Fe6CoNi2Si3 (space group Imm2) / HSE12 / volume 11.1 Å³ per atom
In3BN4 (space group P-43m), external pressure of 9 GPa / vdW-DF3-opt2 / volume 12.0 Å³ per atom
CaVO3 (space group R-3c) / r2SCAN / density of states within about 0.2 eV of the Fermi level 0.354 states/eV per atom
RuGe2 (space group C2/m), at 15 GPa / PET-OMAD-S (machine-learned potential) / lowest optical phonon at the zone centre (negative if imaginary) 135.4 cm⁻¹
YVO4 (space group I41/amd) / r2SCAN / elastic constant C44 49.98 GPa / highest zone-centre vibration of the computed cell 914.9 cm⁻¹ / Poisson's ratio (Hill average) 0.332 / longitudinal speed of sound in a polycrystal 7.075 km/s / transverse speed of sound in a polycrystal 3.552 km/s / elastic Debye temperature 500.0 K [expt.: C44 = 48.2 GPa (zircon, 300 K, ultrasonic); YVO4 (I41/amd): Poisson's ratio = 0.33 (single crystal, Nd-doped)]
Ag2Zn2AlGaSe6 (space group P1) / HSE06 / lowest optical phonon at the zone centre (negative if imaginary) 39.56 cm⁻¹
AgCuZnSiTe2Se2 (space group P1) / LDA / volume 24.2 Å³ per atom
ZrW2Mo5 (space group I4/mmm) / HSE06 / bulk modulus 262 GPa
Cu2OSe (space group I-42d) / PBEsol (remark: without LO-TO splitting) / top optical phonon 471 cm⁻¹
NaInO2 (sodium indate) (space group P63/mmc), in the NaYO2 lattice / BEEF-vdW / calculated smallest direct gap 1.514 eV [expt.: NaInO2 (R-3m): optical gap = 3.85 eV (from a Tauc plot, at an unstated temperature, by diffuse reflectance, on a powder)]
MgZn4O5 (space group I4/mmm) / DD-RSH-CAM / calculated smallest direct gap 5.388 eV [expt.: Zn0.8Mg0.2O (alloy, Fm-3m): smallest direct gap = 4.73 eV (film, abstract says band gap)]
Ta3Ir4Cu (space group Pmmm) / r²SCAN+SOC / energy of formation -0.50 eV per atom
Ag2SiSn (space group P4/mmm), in the Ag2GaSn lattice / r2SCAN (remark: doubtful) / mean Fermi velocity 11.19 10⁵ m/s
TiNbC2 (space group Pmm2) / MACE-MPA-0 (machine-learned potential) (remark: without LO-TO splitting) / top optical phonon 509 cm⁻¹
GeF4 (space group I-43m), at 4 GPa / HSE06+D3 (remark: without LO-TO splitting) / top optical phonon 766 cm⁻¹
CoNi2Ga3 (space group P4/mmm), at 6 GPa / r²SCAN+rVV10 / density of states within about 0.2 eV of the Fermi level 0.458 states/eV per atom
MgAs2O6 (space group P-31m) / MS2 / mean electron mass 0.36 electron masses
LaMnFeSn2 (space group I-4m2) / MS1 (remark: not the ground state) / density of states within about 0.2 eV of the Fermi level 0.603 states/eV per atom / spin polarisation near the Fermi level -35.23 % / largest spin moment on one atom 3.861 μB
zinc-blende cadmium sulphide, under +6.75% shear between [001] and [110] / r2SCAN / lowest optical phonon at the zone centre (negative if imaginary) 225.7 cm⁻¹ / mean electronic relative permittivity 5.542 / long-wavelength refractive index (mean over directions) 2.354 [expt.: unstrained CdS (hawleyite, F-43m): refractive index = 2.5 (at 589 nm); unstrained CdS (zincblende, F-43m): electronic permittivity = 5.27]
CsTlLi2Sn2S4 (space group Cm) / HSE06 (remark: doubtful: it relaxed to a cell whose proportions differ from the given one's by over 8%) / calculated smallest direct gap 2.034 eV / hole mass (harmonic mean over directions) 1.263 m_e
BeCd2HgSe4 (space group Pmm2) / HSE12s / calculated band gap 1.40 eV
BaSrAg2Se3 (space group Cm) / PBEsol / volume 26.0 Å³ per atom
AlN (space group F-43m), -1% biaxial strain in the (001) plane / SCAN / energy relative to the unstrained cell 2.124 meV/atom / mean in-plane stress, positive in tension -3.243 GPa
SnNb2GaSb2 (space group P-4m2) / PBEsol / elastic constant C33 264.9 GPa / elastic constant C44 87.00 GPa / Poisson's ratio (Hill average) 0.222 / longitudinal speed of sound in a polycrystal 5.326 km/s / transverse speed of sound in a polycrystal 3.183 km/s / elastic Debye temperature 386.9 K
Na2CuRhCl6 (space group R3) / r2SCAN (remark: without LO-TO splitting) / top optical phonon 316 cm⁻¹
MgAt2 (space group P42/nmc) / LDA / volume 41.1 Å³ per atom
rhombohedral erbium oxyfluoride / mTASK / net moment 1.00 μB per atom
SrHfO3 (strontium hafnate) (space group Cmcm), biaxially strained by +1.5% in the (001) plane / PBEsol / lowest optical phonon at the zone centre (negative if imaginary) 46.00 cm⁻¹ / mean electronic relative permittivity 4.412 / long-wavelength refractive index (mean over directions) 2.101
BaMg2AgGe (space group I4mm) / BLYP / calculated band gap 0.00 eV
CrIr3 (space group Pm-3m) / WC / net moment 0.27 μB per atom
Be2Cd3STe4 (space group R3m) / PET-OMAD-S (machine-learned potential) / volume 27.4 Å³ per atom
Ge3Si (space group R-3m) / r2SCAN / lattice constant a 3.967 Å / lattice constant c 38.86 Å / density 4.626 g/cm³ / mean distance to the nearest neighbour 2.412 Å